Computed values

r2SCAN gives Ca7Ge2S6 (R-3m) a cell volume per atom of 23.3 Å3/atom.
r2SCAN+rVV10 gives GdAg₁₄Cd₆GaSn₆Te₁₄Se₁₄ (P1) a cell volume per atom of 29.8 Å3/atom.
r2SCAN+U+rVV10 gives V₂O₅ (C2/m) a cell volume per atom of 11.0 Å3/atom. Measurements on it find a volume of 12.42 Å³/atom (diffraction).
r2SCAN gives NdMg5Ni (Cmcm) a cell volume per atom of 21.9 Å3/atom. As measured, NdMg5Ni (Cmcm) has a volume of 22.02 Å³/atom (293 K, diffraction).
r2SCAN gives CsIr₄Ge₃ (P4/mmm) a cell volume per atom of 21.5 Å3/atom.
r2SCAN gives MgTi₃V₂Si₂O₁₆ (P2₁/c) a cell volume per atom of 11.5 Å3/atom.
r2SCAN gives Tl₂TeO₃ (P3̄) a cell volume per atom of 21.5 Å3/atom. When Tl2TeO3 (Pban) is measured, the volume is 20.17 Å³/atom (298 K, diffraction).
r2SCAN gives ScMo₂As₂S₂ (P6₃/mmc) (spin polarization neglected) a cell volume per atom of 18.2 Å3/atom.
r2SCAN+rVV10 predicts that Ca3Al2As4 (Pnnm) has a cell volume per atom of 23.8 Å3/atom.
r2SCAN+rVV10 predicts that CsTa8Si2Te8 (P4/m) (no spin) has a cell volume per atom of 27.0 Å3/atom.
r2SCAN predicts that Cu27Se16 (Pm) has a cell volume per atom of 17.4 Å3/atom.
r2SCAN+D4 predicts that ThHf₂S₆ (P3̄1m) has a cell volume per atom of 25.3 Å3/atom.
r2SCAN gives rock-salt ZrN (Fm3̄m) a cell volume per atom of 12.1 Å3/atom. Experimentally, ZrN (Fm-3m) has a volume of 11.99 Å³/atom (diffraction).
r2SCANh gives LiZn₅Ta₅O₁₇(SO₄) (Cc) a cell volume per atom of 12.6 Å3/atom.
r2SCAN gives KNb₂PS₂ (P6₃/mmc) a cell volume per atom of 18.6 Å3/atom.
r2SCAN gives CsPd2As2 (I4/mmm) a cell volume per atom of 26.0 Å3/atom.
r2SCAN+U+rVV10 gives YCu3O6 (C2/m) a cell volume per atom of 11.3 Å3/atom.
r2SCAN predicts that CsBaBiTeO6 (F-43m) has a cell volume per atom of 15.8 Å3/atom.
r2SCAN+U predicts that Rb₆Fe₆SnSi₁₇O₄₈ (P1) has a cell volume per atom of 15.3 Å3/atom.
r2SCAN gives CuSc₂₇N₂₆ (Fm3̄m) (spin polarization neglected) a cell volume per atom of 11.6 Å3/atom.
r2SCAN gives Th6Pd16Al7 (Fm-3m) a cell volume per atom of 18.3 Å3/atom.
r2SCAN predicts that Nb₃W₂Tl (Cmcm) has a cell volume per atom of 18.7 Å3/atom.
HSE06 gives PbSi2O5 (P21/c) a cell volume per atom of 16.3 Å3/atom.
r2SCAN gives WSi₂O₇ (P4bm) a cell volume per atom of 15.0 Å3/atom.